Simulation summary

* ZnGeCl6 (space group C2), atomically thin sheet, 1 layer: HSE06@PBE electron affinity 4.66 eV
* ScNbSi2 (space group Pmn21): PBE (remark: without LO-TO splitting) highest Γ-point phonon frequency 415 cm-1
* InGaSc2O6 (space group Cm): PBE cell volume per atom 12.2 A^3/atom
* Te, (100) film, about 11 Å thick: r2SCAN+D3(BJ)+SOC (remark: doubtful) near-Fermi-level density of states (DOS, window half-width ≈ 0.2 eV) 0.500 states/eV per atom
* ordered Mg0.6Zn0.4O (space group R-3m), neutral Mg monovacancy (V_Mg) (site 2 of 2), 40-atom cell: PBEsol average nearest-neighbor outward relaxation at the defect site 0.132 angstrom, maximum host-atom displacement 0.161 angstrom
* MoSeTe (space group P-6m2), Cr-for-Mo substitution (Cr_Mo) (next to 6 Se), 1 in 8: rev-vdW-DF2 (remark: doubtful) a 3.408 angstrom, unit-cell parameter c 13.49 angstrom, average distance from the impurity site to the 6 nearest atoms 2.491 angstrom, change in cell volume per atom -0.833 %
* cubic scandium(III) nitride, (001) slab, 4.5 Å film: PBE valence band maximum below the vacuum level 3.02 eV
* eta-AuSn4 (space group Ccce): r2SCAN near-Fermi-level density of states (DOS, window half-width ≈ 0.2 eV) 0.404 states/eV per atom
* 3C-carborundum (space group F-43m): PBE+D3(BJ) cell volume per atom 10.3 A^3/atom; vs experimental value: volume 10.35 Å³/atom (diffraction)
* Ru2Pt (space group Immm), (001) surface, 16.3 Å film: PBE electron work function 4.34 eV
* β-trisilicon tetranitride, (0001) slab, 4.4 Å film: PBEsol E_surf 3.01 J m-2; vs experimental value: Si3N4 (phase not stated): mean surface energy 1.8 J/m² (clean powder)
* K2MgMnF6 (space group C2/m), (110) slab, 6.2 Å film: LDA electron affinity 2.10 eV